DFT results

PBEsol run on tetragonal InZr3 intermetallic (I4/mmm) finished: volume per atom = 21.7 A^3/atom [lab value: InZr3 (Pm-3m): volume 22.18 Å³/atom (diffraction)]
PBEsol run on Ba3SrSbBr5 (Imm2) finished: ε_∞ (isotropic average) = 4.433, zero-frequency electronic refractive index (directional average) = 2.106
LDA run on monoclinic As2SO6 (C2/c) finished: formation enthalpy = -1.37 eV atom⁻¹ [lab value: As2SO6 (phase not stated): formation enthalpy -1194.3 kJ/mol (298.15 K)]
N12 run on FrRbK2OI2 (I4mm) finished: bulk modulus = 9 GPa
HSEsol run on infinite-layer LaNiO2, -1.6% biaxial strain in the (001) plane (remark: doubtful) finished: E_strain = 7.685 meV/atom, average in-plane stress (σ_xx + σ_yy)/2 (tensile > 0) = -6.778 GPa
r²SCAN run on monoclinic W5Nb3 intermetallic (Pm) finished: calculated band gap = 0.00 eV
MACE-MPA-0 (machine-learned potential) run on Z-phase NbCrN, -1% uniaxial strain along [001] finished: volume per atom = 11.3 A^3/atom [lab value: unstrained NbCrN (P4/nmm): volume 11.36 Å³/atom (diffraction)]
WC run on monoclinic BaSi4O9 (C2) (remark: doubtful: it includes the strain energy of another functional's geometry) finished: formation enthalpy = -2.83 eV atom⁻¹
HSE06 run on delafossite YCuO2 (R-3m), +2% uniaxial strain along [11-20], other dimensions held finished: calculated band gap = 3.87 eV [lab value: unstrained YCuO2 (phase not stated): optical gap 3.5 eV]
MACE-MPA-0 (machine-learned potential) run on rhombohedral Ca2Zn3STe4 (R3m) finished: formation enthalpy = -0.92 eV atom⁻¹
WC run on monoclinic palladium boride Pd2B (C2/m), on the lattice of Ni2B finished: density of states within about 0.2 eV of the Fermi energy = 0.229 states/eV per atom
r²SCAN run on rhombohedral hafnium niobium carbide HfNb2C2 (R-3m) finished: ρ_0 × λ (∥ c) = 23.72 10⁻¹⁶ Ω m²
LDA run on monoclinic Hg2Zn2STe3 (Pm) finished: formation enthalpy = -0.28 eV atom⁻¹
vdW-DF2 run on tetragonal KTlH2F4 (I422) finished: lowest zone-center optical phonon frequency (negative if imaginary) = 73.19 1/cm
LDA run on Tl3IBr2 (Immm) (remark: doubtful) finished: average electron effective mass = 0.26 m_0
LDA run on InAl2GaAsBi3 (Pm), at 3 GPa finished: volume per atom = 28.2 A^3/atom
r²SCAN run on orthorhombic potassium scandium ruthenium oxide K2ScRuO6 (Amm2), on the lattice of K2TiRuO6 finished: mean nearest-neighbour distance = 1.993 Å, first-shell ⟨d⟩ at the Sc site = 1.889 Å
r²SCAN+rVV10 run on monoclinic Mg2Ge2PBi3 (C2), +6.75% shear strain between [001] and [010] finished: E_strain = 7.841 meV/atom, shear stress τ = 1.267 GPa
AM05 run on 9R Cu finished: calculated band gap = 0.00 eV [lab value: Cu (Fm-3m): band gap 0 eV (a metal, no gap)]
vdW-DF3-opt1 run on cubic LaScAl2 intermetallic (Fm-3m) finished: volume per atom = 22.8 A^3/atom
PBEsol run on monoclinic InGaBAlP4 (Pm), -3.6% uniaxial strain along [001] finished: E_strain = 11.19 meV/atom, applied uniaxial stress (σ > 0 for tension) = -5.096 GPa
LDA run on In2AlGaN3As (Pm) (remark: doubtful: it includes the strain energy of another functional's geometry) finished: enthalpy of mixing ΔH_mix from the Pm end members In2Al2N3As and In2Ga2N3As = -2.877 meV/atom
optPBE-vdW run on tetragonal zinc tin antimonide ZnSnSb2 (I-42d), +3.6% biaxial strain in the (001) plane, other dimensions held (remark: without LO-TO splitting) finished: highest-frequency Γ mode without LO–TO splitting = 165 1/cm
HSE06 run on AlNbO4 (Cmmm), on the lattice of TiNbO4 (remark: without LO-TO splitting) finished: highest-frequency Γ mode without LO–TO splitting = 769 1/cm
WC run on hexagonal potassium lithium sulfide KLiS (P-6m2) finished: volume per atom = 22.7 A^3/atom
PBEsol run on Mg2La4TlGaN2 (I4/mmm) finished: density of states within about 0.4 eV of the Fermi energy = 0.497 states/eV per atom, shear modulus (VRH average) = 45.29 GPa, Young's modulus (Voigt–Reuss–Hill average) = 112.9 GPa, ω_max(Γ) of the simulation cell = 392.8 1/cm, Poisson's ratio from the Hill-averaged bulk and shear moduli = 0.247, polycrystalline longitudinal elastic wave velocity v_l = 4.500 km/s
PBEsol run on MnGaSn (I4mm) finished: net spin moment = 0.00 μB/atom
MACE-MPA-0 (machine-learned potential) run on orthorhombic LaYCu2Ga6 intermetallic (Amm2) finished: bulk modulus = 76 GPa
PBEsol run on tetragonal cobalt aluminum germanide Co4Al3Ge (P4/mmm), -2% biaxial strain in the (001) plane finished: lowest zone-center optical phonon frequency (negative if imaginary) = 110.7 1/cm
PBEsol run on trigonal In2GaN2As (P3m1) finished: lowest zone-center optical phonon frequency (negative if imaginary) = 22.36 1/cm
PBEsol run on rhombohedral ordered In1.5Ga0.5Se3 (R3), on the lattice of In3GaS6 (remark: without LO-TO splitting) finished: highest-frequency Γ mode without LO–TO splitting = 281 1/cm
r²SCAN run on orthorhombic CoPt intermetallic (Pmma) (remark: not the ground state) finished: a = 4.303 Å, cell parameter along the b axis = 2.698 Å, unit cell dimension c = 4.630 Å, D_calc = 15.69 g/cm3, mean nearest-neighbour distance = 2.604 Å [lab value: CoPt (phase not stated): density 15.74 g/cm³ (annealed, partially ordered)]